Formula	Space group	Case	Theory	Remark	Result	experiment
MnSe$_2$O$_5$ (001)	C2/c	10.2 Å slab	PBEsol	-	E$_{vac}$ − E$_{VBM}$ 4.5 eV	-
MgTaNi$_2$ intermetallic	P4/mmm	Ta-site Nb, substituted fraction x = 1/8	vdW-DF	-	near-Fermi-level density of states (DOS, window half-width ≈ 0.4 eV) 0.711 states/eV per atom	-
Pt$_8$In intermetallic	I4/mmm	(100) slab, 4.2 Å slab	r2SCAN+SOC	doubtful: it includes the strain energy of another functional's geometry	surface formation energy 2.2 J m-2	-
calcium palladium arsenide Ca$_2$Pd$_6$As$_3$	P$\bar{6}$2m	(10$\bar{1}$0) slab, 12.6 Å slab	r2SCAN	-	average nearest-neighbor distance ⟨d$_{NN}$⟩ 2.548 Å; height difference between the highest and lowest nuclei in the film 11.35 Å; shortest interatomic distance d$_{min}$ 2.448 Å	-
lanthanum platinum arsenide La$_2$PtAs$_2$	P6$_3$/mmc	(10$\bar{1}$0) slab, 7.5 Å slab	r2SCAN	-	surface formation energy 1.3 J m-2	-
manganese tin fluoride Mn$_2$SnF$_6$	P$\bar{3}$1m	-	PBEsol	-	maximum atom-resolved spin moment 4.338 Bohr magnetons	-
potassium zinc phosphide KZnP	P6$_3$/mmc	-	PBEsol+D3(BJ)	-	cell volume per atom 23 Å³/atom	volume 24.48 Å³/atom (diffraction)
Pt$_2$Ag$_3$ intermetallic	R$\bar{3}$m	(10$\bar{1}$1) slab, 4.8 Å slab	r2SCAN	-	near-Fermi-level density of states (DOS, window half-width ≈ 0.2 eV) 0.458 states/eV per atom	-